| compound | symmetry | case | method | remark | calculated VBM–CBM gap [eV] | lab value |
|---|---|---|---|---|---|---|
| SrCo4Ge6 | - | (001) slab, slab thickness of about 8 Å, indexed in the ordered cell, Ge atoms nearest the surface replaced with Si | HSE06 | - | 0.2 | - |
| Hf3PdNi2Al3(10-10) | P-62m | 18.0-Å-thick slab | HSE06 | - | 0.0 | - |
| RbNaCdSe2 | Cccm | - | RS-DDH | - | 2.7 | - |
| HfMoSn2Se8 | C2/m | - | HSE12s | not the ground state | 0.0 | - |
| TaNbWVS8 | Pmm2 | - | r2SCAN+D3(BJ)-ATM | - | 0.0 | - |
| Mg2C3(001) | Pnnm | 9.3-Å-thick slab | MS-PBEl | - | 1.3 | - |
| Mn2Ga5 | P4/mbm | - | BEEF-vdW | - | 0.0 | - |
| HfSn2S6 | C2/m | sheet, 2 layers | r2SCAN | - | 1.4 | - |
| NbPtSi | Pnma | (001) surface, 14.7 Å film | HSE06 | - | 0.0 | - |
| Li | - | (0001) slab, around 15 Å in thickness | HSE06 | - | 0.0 | - |
| CdZn4SeTe4 | Imm2 | (100) surface, 4.3 Å film | HSE06 | - | 3.1 | - |
| Y3Sc7 | C2/m | (010) surface, 9.4 Å film | PBEsol | - | 0.0 | - |
| YIr2P2 | - | (100) film, about 8 Å thick (on the ordered crystal's own axes), with Rh for the outermost Ir | HISS | - | 0.0 | - |
| CoTeBr | C2/m | atomically thin sheet, 2-layer stack | rVV10 | - | 0.5 | - |
| BaRuO3 | P63mc | - | r2SCAN | - | 0.0 | - |
| TiMo(010) | Pmmn | 4.4-Å-thick slab | HSE06 | - | 0.0 | - |
| ScAuAgGa | - | (110) slab, about 9 Å thick, with lithium in place of the outermost silver | BEEF-vdW | - | 0.0 | - |
| CsRbCa2As2 | P4mm | - | DD-RSH-CAM | - | 2.2 | - |
| ZrCuGa | P-6m2 | - | LDA | - | 0.0 | - |
| SrTiN2 | - | (100) slab, about 10 Å thick, with hafnium in place of the outermost titanium | HISS+SOC | - | 2.5 | - |
| Zn5S2SeTe2(100) | I-4m2 | 4.0-Å-thick slab | HISS | - | 3.0 | - |
| AgBiOSe(101) | P4/nmm | 11.0-Å-thick slab | PBEsol | - | 0.2 | bulk AgBiOSe (P4/nmm): band gap = 0.96 eV (powder, optical characterization) |
| MgIn2Ga2 | P4/mbm | - | r2SCAN | - | 0.0 | - |
| Y3PtIn5 | P-62m | - | HSE06 | - | 0.0 | - |